First-principles data

Q: What does LDA give for cubic Pt₃Ni in Pm3̄m (in the TaPt₃ lattice)?
A: The density of states within about 0.2 eV of the Fermi level is 1.801 states/eV per atom, the mean Fermi velocity is 2.660 10⁵ m/s and the largest spin moment on one atom is 0.731 μB.

Q: What does r2SCAN give for trigonal Al₆PdLu₂ in P3̄m1?
A: The resistivity at 300 K is 28.9 μΩ cm.

Task: estimate the MACE-MPA-0 (machine-learned potential) result for tetragonal Ca₂SrBaP₂O in I4mm (uniaxial [001] strain of +1%).
Answer: energy relative to the unstrained cell 0.696 meV/atom and uniaxial stress, positive in tension 0.874 GPa

Q: What does AM05 give for wurtzite beryllium telluride?
A: The computed band gap is 2.24 eV.
Experimentally, BeTe (zinc blende, F-43m) has a band gap of 2.8 eV (300 K, indirect, optical reflection).

Task: estimate the PBEsol result for W4Ti2C3Si3 in P3m1.
Answer: density of states within about 0.4 eV of the Fermi level 0.502 states/eV per atom, shear modulus (Hill average) 139.1 GPa, Young's modulus (Hill average) 352.0 GPa, elastic constant C11 404.0 GPa, elastic constant C12 159.4 GPa and elastic constant C13 163.2 GPa

Task: estimate the PBEsol result for Ti2TaLi in P4/mmm (on the lattice of Ti2TaZn).
Answer: mean distance to the nearest neighbour 2.737 Å and mean distance from the Li site to its 14 nearest neighbours 2.953 Å

Q: What does r2SCAN give for HfZrTi2N4 in Pmmm?
A: The volume is 10.8 Å³/atom.

Q: What does r2SCAN0 give for monoclinic ordered AgInSe₀.₅S₀.₅Te in C2?
A: The volume is 29.7 Å³/atom.

Q: What does LDA give for monoclinic ordered GeS₁.₅Se₀.₅ in Pm ((100)-plane biaxial strain: +2%)?
A: The volume is 19.7 Å³/atom.

Task: estimate the PET-OMAD-S (machine-learned potential) result for trigonal Y₂LaNC₂ in P3̄m1 ((0001)-plane biaxial strain: -1%).
Answer: lowest optical phonon at the zone centre (negative if imaginary) 78.16 cm⁻¹

Task: estimate the r2SCAN result for trigonal Ag₂Cu₃Pt in P3̄m1 (remark: without LO-TO splitting).
Answer: highest zone-center phonon 223 cm-1

Q: What does r2SCAN give for monoclinic AlAu₂Ag in Cm (in the MgAu₂Al lattice)?
A: The mean distance to the nearest neighbour is 2.723 Å and the mean distance from the Ag site to its 13 nearest neighbours is 2.970 Å.

Task: estimate the PET-OMat-S (machine-learned potential) result for tetragonal ordered Ga₀.₂Al₀.₈As₀.₈Sb₀.₂ in I4̄m2.
Answer: formation energy -0.37 eV/atom

Q: What does HSE06 give for orthorhombic HfO₂ (hafnium dioxide) in Pca2₁ (under uniaxial strain of -3% in the [010] direction, other dimensions fixed)?
A: The computed band gap is 6.12 eV.
In experiments on unstrained HfO2 (phase not stated), the band gap is 5.8 eV (approximate value).

Task: estimate the PBEsol result for hexagonal CuGdO₂ in P6₃/mmc.
Answer: lattice constant a 3.590 Å, lattice constant c 11.25 Å, density 6.688 g/cm³, mean distance to the nearest neighbour 1.923 Å, shortest distance from Cu to its first shell of neighbours 1.794 Å and longest distance from Cu to its first shell of neighbours 1.794 Å

Q: What does PBEsol give for hcp Sc in P63/mmc?
A: The density of states within about 0.4 eV of the Fermi level is 1.699 states/eV per atom, the shear modulus (Hill average) is 34.44 GPa, the Young's modulus (Hill average) is 86.11 GPa, the elastic constant C11 is 107.0 GPa, the elastic constant C12 is 39.08 GPa and the elastic constant C13 is 29.84 GPa.
Experiment gives Sc (P63/mmc) a shear modulus of 29.4 GPa (298 K), a Young's modulus of 75.2 GPa (α, hcp, 300 K), a C11 of 98.6 GPa (single crystal, 300 K), a C12 of 45.7 GPa (α, hexagonal close-packed, single crystal, 293 K, adiabatic) and a C13 of 29.4 GPa (295 K, measured values compiled by Hearmon).

Q: What does SCAN give for tetragonal Ir₆RuZr in P4/mmm?
A: The density of states within about 0.2 eV of the Fermi level is 0.701 states/eV per atom.

Task: estimate the HSE12 result for tetragonal TaZr₂Si₂ in P4/mbm.
Answer: computed band gap 0.00 eV

Q: What does HISS give for Ti5Si in R32?
A: The volume is 15.9 Å³/atom.

Task: estimate the rev-vdW-DF2 result for hexagonal SiSe₂ (silicon(IV) selenide) in P6₃22.
Answer: lowest optical phonon at the zone centre (negative if imaginary) -141.8 cm⁻¹

Q: What does HSE06 give for monoclinic ordered In₀.₂₅Ga₀.₇₅P₀.₅Sb₀.₅ in Pm?
A: The density of states within about 0.2 eV of the Fermi level is 0.010 states/eV per atom, the shear modulus (Hill average) is 36.74 GPa, the Young's modulus (Hill average) is 91.92 GPa, the Poisson's ratio (Hill average) is 0.251, the Vickers hardness (empirical estimate) is 5.548 GPa and the longitudinal speed of sound in a polycrystal is 4.659 km/s.

Q: What does WC give for tetragonal Zn₂RhY₃ in P4/mmm?
A: The computed band gap is 0.00 eV.

Q: What does HSE06 give for In2Ga2AlAs5 in I-4m2 (+1.6% biaxial strain in the (001) plane, other dimensions held)?
A: The computed smallest direct gap is 0.864 eV, the energy relative to the unstrained cell is 5.793 meV/atom and the mean in-plane stress, positive in tension is 2.236 GPa.

Q: What does optB88-vdW give for orthorhombic SnTe₂ (tin ditelluride) in Pnnm?
A: The volume is 37.2 Å³/atom.

Q: What does r2SCAN give for tetragonal BeNaAs in P4/nmm (remark: doubtful)?
A: The electron effective mass is 0.37 m_e.

Q: What does rSCAN give for cubic Cu₃V in Pm3̄m?
A: The magnetic moment is 0.83 μB/atom.

Q: What does r2SCAN give for CsTaOBrCl3 in P1 (remark: doubtful)?
A: The hole mass (harmonic mean over directions) is 2.100 m_e.

Task: estimate the PET-OMAD-S (machine-learned potential) result for CuAgIn2S2Se2 in P1.
Answer: transverse speed of sound in a polycrystal 1.780 km/s and elastic Debye temperature 207.5 K

Task: estimate the r2SCAN result for monoclinic Ca₄H₆BrCl in C2/m.
Answer: formation energy -1.15 eV/atom

Task: estimate the PBEsol0 result for cubic RhAgCs₂Cl₆ in Fm3̄m.
Answer: computed band gap 3.01 eV

Task: estimate the r2SCAN result for monoclinic ordered Sn₀.₂₅Ge₀.₇₅O₂ in P2/m.
Answer: lattice constant a 4.484 Å, lattice constant b 2.958 Å, lattice constant c 9.024 Å, density 6.445 g/cm³, mean distance to the nearest neighbour 1.903 Å and β of the conventional cell 90.34 °

Q: What does LDA give for CsI2Cl in R-3m?
A: The energy of mixing from CsCl3 and CsI3 in the R-3m structure is 111.9 meV/atom.